Simulation summary

| Crystal | Symmetry | Functional | Result | lab value |
|---|---|---|---|---|
| CeCo3B2 | P6/mmm | r²SCAN+rVV10 | lattice constant a 5.109 Å; lattice constant c 2.889 Å | a = 5.061, c = 3.038 Å (diffraction) |
| Ba6SbB3S12 | P21/c | optB86b-vdW | lattice constant a 12.857 Å; lattice constant b 21.034 Å; lattice constant c 8.340 Å; cell angle β 101.52 degrees | - |